Simulation summary

orthorhombic GaAgS2 by HSE06+D3 -> volume 21 Å3/atom; vs measured: GaAgS2 (I-42d): volume 21.30 Å³/atom (diffraction)
Ta2PdB (Cmcm) by PBEsol -> formation enthalpy -0.6 eV per atom